Formula; Space group; Case; experiment; Method; Result
IrNa₂NiO₄; P2/m; -; -; r²SCAN+U; E_form -1.41 eV/atom
AlCu₂Li₅; P4mm; -; -; GGA-PBE; E_form -0.10 eV/atom
Ba₂Cl₂O₂Pd; I4/mmm; -; -; r²SCAN; net magnetic moment μ 0.00 μ_B/atom
molybdenum mononitride (MoN); P2₁/c; -; MoN (P63mc): volume = 10.01 Å³/atom (diffraction); r²SCAN; mean atomic volume 10.1 Å³/atom
vacancy-ordered double perovskite rubidium hexabromotellurate; -; -; optical gap = 2.07 eV (powder, UV-visible absorption edge); r²SCAN+rVV10; calculated VBM–CBM gap 2.02 eV
Ti2ReB2; P4/mbm; -; volume = 11.09 Å³/atom (diffraction); GGA-PBE; mean atomic volume 11.2 Å³/atom
GdTaO4; I41/a; -; GdTaO4 (C2/c): saturation moment per atom = 1.147 μB (powder, saturating magnetisation at 2 K and 9 T); r²SCAN; net magnetic moment μ 0.00 μ_B/atom
YInO3; P63cm; -; volume = 13.86 Å³/atom (diffraction); r²SCAN; mean atomic volume 14.0 Å³/atom
Cl₄Cu; P2₁/c; -; -; r²SCAN; calculated VBM–CBM gap 1.02 eV
Na₂S₂Zn; Ibam; -; -; r²SCAN+rVV10; E_form -1.17 eV/atom
MnO; Fm-3m; -; -; r²SCAN+U; net magnetic moment μ 0.50 μ_B/atom
Nowotny–Juza CdLiP; -; -; -; r²SCAN; E_form -0.57 eV/atom
Fe₅La₂Ni₁₂; R3̄m; double counting: fixed, kelvin: 600; -; PBEsol+DMFT at 600 K with a fixed double counting, paramagnetic; "Eg (DMFT, paramagnetic) 0.0 eV; maximum persistent local magnetic moment along one axis in the paramagnetic state (DMFT) 2.2 μ_B; largest equal-time local moment along one axis in DMFT 2.55 μ_B"
SrMg2As2; P-3m1; -; -; r²SCAN; mean atomic volume 25.0 Å³/atom
GeZr₃; Cmcm; -; -; r²SCAN; mean atomic volume 21.3 Å³/atom
CoCuO₆Y₂; P2₁/c; -; -; r²SCAN+U; E_form -2.46 eV/atom